DFT results

We ran r2SCAN+rVV10 on PbI2 [Pmma] and found that its enthalpy of formation is -0.60 eV per atom. When PbI2 (P-3m1) is measured, the formation enthalpy is -175.5 kJ/mol (standard enthalpy quoted from a thermochemical table).
When Li4CaSn4Te7 [P2_1/m, monoclinic] is calculated with r2SCAN+rVV10, the cell volume per atom is 28.7 A^3/atom.